Computed values

HSEsol gives Zn2HgCd3TeSe5 (Cm, no. 8) a direction-averaged hole mass mh (harmonic mean) of 0.222 mₑ and a mixing energy relative to Cd3HgZn2Te6 and Cd3HgZn2Se6 in the Cm structure of 8.839 meV/atom.
PET-OMat-S (machine-learned potential) gives aluminum (R-3m, no. 166) (remark: without LO-TO splitting) an ω_max(Γ) of 421 1/cm.
LDA predicts that ordered W0.5Mo0.5Ru (P4/mmm, no. 123) has a lowest Γ-point phonon frequency excluding acoustic modes (imaginary reported as negative) of 123.8 1/cm.
PBEsol gives In2GaP2As (Cm) a bulk elastic modulus of 67 GPa.
AM05+U gives Co2BaF6 (P-31m, no. 162) (+1.6% strain applied along the [11-20] axis) a net magnetization of 0.67 μ_B/atom.
HSE06 predicts that GaCoHfMg (F-43m, no. 216) (using the MgHfRhGa cell parameters) has a net magnetization of 0.42 μ_B/atom.
HSE06 gives AgNi2Co (R-3m, no. 166) (remark: doubtful: the cell isn't fully relaxed) a net magnetization of 0.99 μ_B/atom.
r2SCAN predicts that Pb2Fe2OS2F2 (I4/mmm) (-2% biaxial strain in the (001) plane) has a largest local magnetic moment (spin contribution) of 3.378 μ_B, a strain energy per atom of 7.722 meV/atom and a mean in-plane stress σ∥ (positive = tensile) of -3.799 GPa.
r2SCAN gives InAg2 (Cmcm, no. 63) a density of states within about 0.2 eV of the Fermi energy of 0.263 states/eV per atom, a free-carrier plasma energy averaged over all directions of 7.939 eV and a ρ0λ averaged over transport directions of 10.32 10⁻¹⁶ Ω m².
As measured, Cd0.25Zn0.75Se (alloy, F-43m) has a band gap of 2.46 eV (film, 15 K, photoluminescence). DD-r2SCANH predicts that ordered Cd0.25Zn0.75Se (P-4m2, no. 115) ((110) biaxial strain, ε = +0.75%) has a theoretical min. direct gap of 2.302 eV.
PBEsol gives Mg3Pt4Zn (I4/mmm) a cell volume per atom of 14.9 A^3/atom.
GAM gives Ca2Ba2SiGeTe8 (Pm, no. 6) a ΔEf of -0.76 eV per atom.
HSE06 predicts that Na6S2Se (I4/mmm, no. 139) has an electron band mass of 0.29 mₑ.
HSE06 predicts that NiPdZn2 (P4/mmm, no. 123) (remark: doubtful) has a density of states within about 0.2 eV of the Fermi energy of 0.176 states/eV per atom and a mean Fermi velocity ⟨vF⟩ of 8.161 10⁵ m/s.
r2SCAN predicts that Mo4AuC2As (P-6m2) has a ΔEf of -0.04 eV per atom.
HSE06 predicts that Ca2Rh6GaSnGe2 (P-6m2) has a theoretical Eg of 0.00 eV.